[DD-PBE0] LiSnBr3 (space group R3c), aluminum-on-tin substitution, 1 in 8: theoretical largest gap near EF = 2.801 eV, theoretical energy gap between occupied and unoccupied states = 2.801 eV, net μ_spin per cell = 1 Bohr magnetons, max. atomic spin moment ms = 0.338 Bohr magnetons
[DFT (r2SCAN)] CdZn5SSe5 (space group Cm): theoretical largest gap near EF = 1.756 eV, theoretical energy gap between occupied and unoccupied states = 1.756 eV
[hybrid DFT (HSE06)] Cd3InAlO6 (space group R3m), neutral interstitial hydrogen atom, 33-atom cell: theoretical largest gap near EF = 1.501 eV, theoretical energy gap between occupied and unoccupied states = 0.000 eV
[DD-r2SCANH] WAlO4 (space group C2/m), Co substituting for Al, 12.5% Co (remark: doubtful: the cells may differ in a second way, such as a distortion that only some of them made, so their differences needn't come from the stated change): theoretical largest gap near EF = 2.466 eV, theoretical energy gap between occupied and unoccupied states = 2.466 eV
[hybrid DFT (HSE06)] monoclinic fergusonite LuNbO4, manganese-on-niobium substitution, 12.5% Mn: theoretical largest gap near EF = 3.331 eV, theoretical energy gap between occupied and unoccupied states = 3.331 eV, net μ_spin per cell = 2 Bohr magnetons, max. atomic spin moment ms = 1.718 Bohr magnetons
[DD-r2SCANH] NaInSeTe (space group Cc), Bi substituting for Te, 1 in 8 (remark: doubtful): theoretical largest gap near EF = 1.742 eV
[RS-DDH] double perovskite Sr2AlTaO6 (space group Fm-3m): theoretical largest gap near EF = 5.694 eV, theoretical energy gap between occupied and unoccupied states = 5.694 eV
[HSE12] AlIn14Ga9Se24 (space group P31m): theoretical largest gap near EF = 1.528 eV, theoretical energy gap between occupied and unoccupied states = 1.528 eV
[mTASK] RbK3Au2P2 (space group Pm), neutral vacant rubidium site, 32-atom cell: theoretical largest gap near EF = 2.088 eV, theoretical energy gap between occupied and unoccupied states = 0.000 eV
[PBEsol0] W2Mo2S5Te3 (space group P3m1): theoretical largest gap near EF = 0.766 eV, theoretical energy gap between occupied and unoccupied states = 0.766 eV
[hybrid DFT (HSE06)] scheelite-type BaWO4 (space group I41/a), cerium-on-tungsten substitution, 1 in 4: theoretical largest gap near EF = 3.236 eV, theoretical energy gap between occupied and unoccupied states = 1.486 eV, net μ_spin per cell = 2 Bohr magnetons, max. atomic spin moment ms = 0.441 Bohr magnetons
[hybrid DFT (HSE06)] PbTi2O5 (space group Pmmn), neutral vacant oxygen site (2-fold site), 32-atom cell: theoretical largest gap near EF = 2.117 eV, theoretical energy gap between occupied and unoccupied states = 1.521 eV
[hybrid DFT (HSE06)] Ca2Ga2O5 (space group Ima2), H substituting for O (6-fold site), 1 in 20: theoretical largest gap near EF = 4.248 eV, theoretical energy gap between occupied and unoccupied states = 0.000 eV
[hybrid DFT (HSE06)] Mo2SSe2Te, sheet: theoretical largest gap near EF = 1.869 eV, theoretical energy gap between occupied and unoccupied states = 1.869 eV
[r2SCANh] gamma-TaNO: theoretical largest gap near EF = 3.339 eV, theoretical energy gap between occupied and unoccupied states = 3.339 eV; vs experiment: band gap = 2.03 eV (powder, optical)
[DFT (r2SCAN)] Ruddlesden-Popper Sr2TiO4 (space group I4/mmm), tantalum-on-titanium substitution, 1 in 9: theoretical largest gap near EF = 2.560 eV, theoretical energy gap between occupied and unoccupied states = 0.000 eV; vs experiment: undoped Sr2TiO4 (Ruddlesden-Popper n=1 layered perovskite, tetragonal, I4/mmm): band gap = 3.33 eV (powder, UV-Vis diffuse reflectance)
[DFT (r2SCAN)] Mg3Al2Cd16Te21 (space group Cm), close pair: theoretical largest gap near EF = 0.881 eV, theoretical energy gap between occupied and unoccupied states = 0.190 eV
[HSE06+D3(BJ)] ordered SnS0.5Se1.5 (space group Pmn21), neutral selenium-on-sulfur antisite, 24-atom cell: theoretical largest gap near EF = 1.232 eV, theoretical energy gap between occupied and unoccupied states = 1.232 eV
[RS-DDH] Sr3Sc4O9 (space group R3), lanthanum-on-scandium substitution (site 2 of 4), 1 in 8: theoretical largest gap near EF = 5.719 eV, theoretical energy gap between occupied and unoccupied states = 5.719 eV
[optB86b-vdW] Sc5In2AlN8 (space group P2/m), neutral interstitial hydrogen atom, 32-atom cell: theoretical largest gap near EF = 1.237 eV, theoretical energy gap between occupied and unoccupied states = 0.000 eV
[HSE06+D3(BJ)] NbTeBr3 (space group P2/c), neutral interstitial copper atom, 40-atom cell (remark: doubtful): theoretical largest gap near EF = 0.933 eV, theoretical energy gap between occupied and unoccupied states = 0.933 eV
[DFT (PBEsol)] Rb3NbSeTe3 (space group R3m): theoretical largest gap near EF = 1.167 eV, theoretical energy gap between occupied and unoccupied states = 1.167 eV
[hybrid DFT (HSE06)] La2Cl5At (space group Pm): theoretical largest gap near EF = 4.187 eV, theoretical energy gap between occupied and unoccupied states = 4.187 eV
[DSH] Be2CdZn2Se5 (space group R3m), neutral interstitial selenium, 40-atom cell: theoretical largest gap near EF = 2.836 eV, theoretical energy gap between occupied and unoccupied states = 2.836 eV